Simulation summary

MACE-MPA-0 (machine-learned potential) predicts that Ga2BAs3 (space group Imm2) (-3% biaxial strain in the (010) plane) has an E_strain of 15.97 meV/atom and an average in-plane stress (tensile positive) of -4.286 GPa.

GW (G0W0 from PBE) predicts that O4 Sc1 Ta1 (space group Cmmm, orthorhombic) has a calculated minimum vertical band gap of 4.121 eV.

DFT (PBEsol) predicts that γ-Ni has a bulk modulus of 226 GPa. Experimentally, it has a bulk modulus of 186 GPa.

RPBE gives Ba2AlTaO6 (space group P4/mmm) (+2% biaxial strain in the (001) plane) (remark: doubtful) a m_e* of 0.45 m_0.

DFT-LDA gives Re1 Se1 Te1 (space group P3m1, trigonal) (constrained to the WSeTe lattice) a DOS within ~0.4 eV of E_F of 0.838 states/eV per atom and a maximum local spin moment of 0.000 Bohr magnetons.

PET-OMat-S (machine-learned potential) predicts that Cl1 Cs1 Ge1 I2 (space group Pmmm, orthorhombic) has a lowest zone-center optical phonon frequency (negative if imaginary) of -179.8 cm-1.

r2SCAN meta-GGA gives a sheet of Hf1 S1 Se1 (remark: doubtful) an electron affinity χ of 4.96 eV.

GLLB-SC predicts that ordered CuI₀.₂₅Cl₀.₇₅ (space group P-43m, cubic) (-1% isotropic strain within the (111) plane) has a directional harmonic mean hole mass ⟨1/m_h*⟩⁻¹ of 0.728 m_0.

DFT (PBEsol) gives In2YAlN4 (space group P1) (remark: doubtful: it relaxed to a cell whose proportions differ from the given one's by over 8%) a directional harmonic mean hole mass ⟨1/m_h*⟩⁻¹ of 1.631 m_0 and a ΔE relative to the I-4 configuration of -4.298 meV/atom.

DFT (PBEsol) predicts that Mn1 Ni1 Pd2 (space group Pmm2, orthorhombic) has a first-shell Mn bond distance (max.) of 2.865 Å.

DFT (PBEsol) predicts that ordered PbHf₀.₅Ti₀.₅O₃ (space group P4/mmm, tetragonal) (at p = 4 GPa) has a cell volume per atom of 12.7 Å³ per atom.

optB88-vdW predicts that InBPSb (space group R3m) (at 3 GPa) has a c13 of 41.27 GPa, a c33 of 187.5 GPa, a c44 of 34.00 GPa, a VRH Poisson's ratio of 0.268, a v_L (polycrystal) of 5.157 km s⁻¹ and a speed of sound (shear waves, polycrystal) of 2.901 km s⁻¹.

DFT-LDA predicts that Hf2TiS3Se3 (space group Cm) (+1.5% biaxial strain in the (001) plane) (remark: doubtful: the gap is so narrow that the bands may be crossed or inverted) has a calculated minimum vertical band gap of 0.228 eV.

r²SCAN+rVV10 gives Al3 B4 N7 (space group Cm, monoclinic) (at p = 2 GPa) a lattice parameter a of 7.306 Å, a unit-cell parameter b of 6.192 Å, a cell parameter along the c axis of 7.261 Å, a calculated density of 2.581 g/cm3, an average nearest-neighbor distance of 1.516 Å and a smallest first-neighbour distance of nitrogen of 1.413 Å.

DFT (PBEsol) predicts that B2 TiAl (space group Pm-3m) has a DOS within ~0.2 eV of E_F of 1.165 states/eV per atom, a mean Fermi velocity ⟨v_F⟩ of 2.717 10⁵ m/s and a relative energy vs. the P3m1 polymorph of -166.5 meV/atom.

MACE-MPA-0 (machine-learned potential) gives Cd2 N2 Ni3 Pd3 (space group P4mm, tetragonal) (remark: doubtful: it relaxed to a cell whose proportions differ from the given one's by over 8%) a lowest zone-center optical phonon frequency (negative if imaginary) of 48.37 cm-1.